When FeB-type PtY (Pnma) is calculated with r2SCAN, the cell parameter a is 7.067 Å, the b is 4.493 Å, the c is 5.564 Å, the ρ is 10.68 g/cc, the average distance from each atom to its closest neighbor is 2.882 Å and the shortest Pt–neighbor distance in the first coordination shell is 2.882 Å. We ran revPBE+U on LaB6 (lanthanum hexaboride) (Pm-3m) (cell parameters taken from EuB6) and found that its calculated bandgap energy is 0.00 eV. When ordered Sc0.25Ga0.25Al0.5N (Pm) is calculated with PET-MAD-S 1.6 (machine-learned potential), the lowest zone-center optical phonon frequency (negative if imaginary) is 158.2 cm-1. We ran MACE-MPA-0 (machine-learned potential) on PtMg2 (P6222) and found that its formation energy is -0.68 eV per atom. Experimentally, PtMg2 (I4/mcm) has a formation enthalpy of -195.6 kJ/mol, or -0.6758 eV/atom (powder, 298 K, solution calorimetry in tin).